Simulation summary

crystal; space group; case; functional; calculated direct gap Eg,dir [eV]; measured
1T-SnSe2; P-3m1; +3% uniaxial strain along [11-20]; revM11; 5.680; unstrained SnSe2 (CdI2 type, P-3m1): smallest direct gap = 1.62 eV (single crystal, 300 K, forbidden direct transitions, optical absorption edge)
Cs2GeCl5I; I4mm; (110) plane strained biaxially by +1.5%, remaining dimensions unchanged; HISS; 2.642; -
Sr2SnO4; P21/m; at 4 GPa; DFT-HSE06; 4.251; Sr2SnO4 (Cmce) at ambient pressure: optical gap = 4.6 eV (roughly, at an unstated temperature, by optical absorption)
ScNbO4 (scandium niobium oxide); I4_1/a; -; GW (G0W0 from PBEsol); 5.260; ScNbO4 (monoclinic wolframite-type, P2/c): band gap = 4.8 eV (powder, UV-vis diffuse reflectance)
AlB2P3; P3m1; under uniaxial strain of +0.75% in the [0001] direction; HSEsol; 2.167; -
GeZr2O6; Cm; -; DFT-HSE06; 4.338; -
cubic CdS; F-43m; sheared by +4.5% between the [001] and [110] axes; DFT-HSE06; 2.033; unstrained CdS (sphalerite, F-43m): band gap = 2.42 eV (298 K)
Li4OI2; I4/mmm; in the unit cell of Li4OBr2; DFT-HSE06; 5.801; -
BaCa3Te4; Cmmm; -; DFT-HSE06; 2.279; -
In3GaTe2Se2; R3m; -; r2SCAN+D3(BJ); 0.324; -
CaAgTeCl; R-3m; -; r2SCAN+D4; 2.232; -
TiAs2O6H2; P-3; in the unit cell of TiAs2O6F2; HSE06+D3(BJ); 5.031; -